r2SCAN gives KNa4CuO2Se [P4/mmm] (+1.5% uniaxial strain along [001]) a volume of 20.9 Å³/atom. r²SCAN-L gives the barium niobium rhodium arsenide BaNbRhAs$_{2}$ [#119] a density of states within about 0.2 eV of the Fermi level of 0.813 states/eV per atom. r2SCAN predicts that AgBS$_{2}$ [#122] has a highest zone-centre vibration of the computed cell of 646.7 cm⁻¹. PBEsol gives In2Al3N5 [R3m] (at 10 GPa) (remark: without LO-TO splitting) a highest zone-center phonon frequency of 874 cm-1. r2SCAN predicts that rock-salt ZrN [#225] (+3% biaxial strain in the (111) plane, other dimensions held) has a density of states within about 0.2 eV of the Fermi level of 0.343 states/eV per atom, a mean Fermi velocity of 9.807 10⁵ m/s, a Drude plasma energy (mean over directions) of 8.418 eV, a Drude plasma energy (in the basal plane) of 8.405 eV, a Drude plasma energy (along c) of 8.446 eV and a resistivity times mean free path, ρλ (mean over directions) of 7.067 10⁻¹⁶ Ω m². Measurements on ZrN (Fm-3m) find a plasma energy of 8.07 eV (film, 295 K, Drude-Lorentz fit to published optical spectra), a plasma energy of 7.35 eV (film, 295 K, Drude-Lorentz fit to published optical spectra) and a plasma energy of 7.66 eV (film, 295 K, Drude-Lorentz fit to published optical spectra). HSE06 predicts that intermetallic Sc$_{3}$Pd$_{2}$Au [#123] has a volume of 18.5 Å³/atom. rVV10 gives Ti$_{3}$S$_{2}$Se$_{4}$ [#164] a density of states within about 0.2 eV of the Fermi level of 0.317 states/eV per atom. PET-MAD-S 1.6 (machine-learned potential) predicts that β-Cu2HgI4 [I-42m] (remark: without LO-TO splitting) has a highest zone-center phonon frequency of 147 cm-1. HSE12s gives Mg4Pt3AuGa2 [C2] (+3% biaxial strain in the (001) plane) a density of states within about 0.2 eV of the Fermi level of 0.262 states/eV per atom, an energy relative to the unstrained cell of 16.13 meV/atom and a mean in-plane stress, positive in tension of 4.749 GPa. PBEsol predicts that the sodium magnesium zirconium telluride Na$_{2}$MgZrTe$_{4}$ [#10] has a formation energy of -0.89 eV/atom. LDA gives the potassium lanthanum barium fluoride KLaBaF$_{6}$ [#143] a computed band gap of 6.57 eV. PBEsol predicts that CsRbH4N2 [Pm] (+3% biaxial strain in the (001) plane) has an energy relative to the unstrained cell of 0.818 meV/atom and a mean in-plane stress, positive in tension of 0.137 GPa. PET-OMat-S (machine-learned potential) predicts that In2S2Se [I41md] has an elastic constant C44 of 0.96 GPa, a Poisson's ratio (Hill average) of 0.398, a longitudinal speed of sound in a polycrystal of 2.433 km/s, a transverse speed of sound in a polycrystal of 1.002 km/s and an elastic Debye temperature of 105.8 K. PBEsol predicts that intermetallic Ti$_{2}$Pb [#63] has a density of states within about 0.2 eV of the Fermi level of 1.165 states/eV per atom, a shear modulus (Hill average) of 47.25 GPa, a Young's modulus (Hill average) of 124.3 GPa, a Poisson's ratio (Hill average) of 0.315, a longitudinal speed of sound in a polycrystal of 4.402 km/s and a transverse speed of sound in a polycrystal of 2.286 km/s. PBEsol gives Al$_{3}$InSb$_{3}$As [#160] a lowest optical phonon at the zone centre (negative if imaginary) of 31.76 cm⁻¹. r2SCAN gives the cesium chloride CsCl$_{3}$ [#166] (on the lattice of CsBr3) (remark: without LO-TO splitting) a highest zone-center phonon frequency of 255 cm-1. DD-r²SCANH gives B$_{7}$NP$_{6}$ [#119] a computed smallest direct gap of 1.351 eV. r2SCAN predicts that Ag$_{3}$PS$_{4}$ [#31] (-0.5% biaxial strain in the (100) plane) has an energy relative to the unstrained cell of 0.242 meV/atom and a mean in-plane stress, positive in tension of -0.364 GPa. PBEsol gives CaFe2O4-type In$_{2}$SrO$_{4}$ (-0.8% biaxial strain in the (001) plane) (remark: without LO-TO splitting) a highest zone-center phonon frequency of 586 cm-1. PBEsol gives Ba$_{3}$SSe$_{2}$ [#164] a long-wavelength refractive index (mean over directions) of 2.311 and a birefringence (extraordinary less ordinary index) of -0.002. evGW0@r²SCAN gives the cesium bismuth sulfide CsBiS$_{2}$ [#160] a computed smallest direct gap of 2.527 eV. When CsBiS2 (β, CsSbS2 type, P21/c) is measured, the band gap is 1.43 eV. HSE06 predicts that intermetallic LiZrBi [#129] (on the lattice of ScZrBi) has a computed band gap of 0.00 eV. PET-OMAD-S (machine-learned potential) predicts that β-Si$_{3}$N$_{4}$ has a volume of 10.5 Å³/atom. In the lab, it shows a volume of 10.40 Å³/atom (295 K, diffraction). HSE06 predicts that Zn$_{5}$PbS$_{4}$Te$_{2}$ [#8] (on the lattice of HgZn5S4Te2) (remark: without LO-TO splitting) has a highest zone-center phonon frequency of 331 cm-1. r²SCAN+SOC gives In$_{3}$BN$_{2}$P$_{2}$ [#115] (-0.75% biaxial strain in the (001) plane) a volume of 16.6 Å³/atom. optB88-vdW gives ordered Cd$_{0.75}$Zn$_{0.25}$Se [#160] a volume of 28.0 Å³/atom. rVV10 gives the tungsten fluoride WF$_{5}$ [#15] (+1.2% biaxial strain in the (001) plane) a volume of 14.2 Å³/atom. PET-OMAD-S (machine-learned potential) gives the rubidium bromide RbBr$_{2}$ [#139] (remark: without LO-TO splitting) a highest zone-center phonon frequency of 227 cm-1. TPSSh gives the indium titanium fluoride In$_{2}$TiF$_{6}$ [#12] (+1.5% shear strain between [001] and [010]) a computed band gap of 1.97 eV. PBEsol gives Ag2InGaO4 [R-3m] (1 + 1 superlattice) a formation energy of -1.14 eV/atom. LDA gives GaBr$_{2}$I [#12] (at 1 GPa) a lowest optical phonon at the zone centre (negative if imaginary) of 20.12 cm⁻¹. PBEsol predicts that intermetallic CaMg$_{3}$Sc$_{2}$Ag$_{6}$ [#107] has a volume of 19.4 Å³/atom.